Calculated properties

According to LDA, B20 CoGe(001) (P213) (9.3 Å thin film) has a surface energy per unit area of 1.70 J m⁻². According to r²SCAN, Sn3SiC4 (P-43m) has an atomic volume of 14.4 Å³ per atom. At the PBEsol+D3(BJ) level, S(11-20) (Pm-3m) (12.5 Å thin film) (remark: doubtful: it includes the strain energy of another functional's geometry) shows a surface energy per unit area of 0.66 J m⁻². At the vdW-DF-C09 level, the neutral lithium interstitial (Li_i) in 2H-WTe2 (pure-element reservoirs, 24-atom supercell) shows a formation enthalpy of 0.20 eV. According to GGA-PBE, fluorite-type Ga2Pt(110) (4.2 Å thin film) has a density of states within about 0.2 eV of the Fermi energy of 0.518 states/eV per atom. According to GGA-PBEsol, BaGeO3 (P63/mmc) has a ΔH_f of -2.27 eV per atom. At the PBE+D3(BJ) level, the Rb-Au-Sn compound Rb4Au7Sn2 (R-3m) shows a density of states within about 0.4 eV of the Fermi energy of 0.251 states/eV per atom. According to optB88-vdW, a sheet of SnGeSe2 (Pmc21) (1 layer) (remark: doubtful) has an ionization energy of 4.94 eV. At the r²SCAN level, bcc Li shows an atomic volume of 21.0 Å³ per atom. As measured, it has a volume of 21.61 Å³/atom (293 K, diffraction). According to GGA-PBE, the (001) surface of wulfenite (PbMoO4) (I41/a) (6.2 Å film) has an electron affinity of 4.08 eV. According to PBE+D3(BJ), a sheet of Ga2SeS (P3m1) (3 layers) has a calculated band gap of 1.37 eV. At the LDA level, zinc substituting for cobalt (Zn_Co) in CoNiSi4 (cobalt nickel silicide) (P4/mmm) (sublattice concentration 1/4) (remark: doubtful: it includes the strain energy of another functional's geometry) shows a ΔE_sub of 3.74 eV.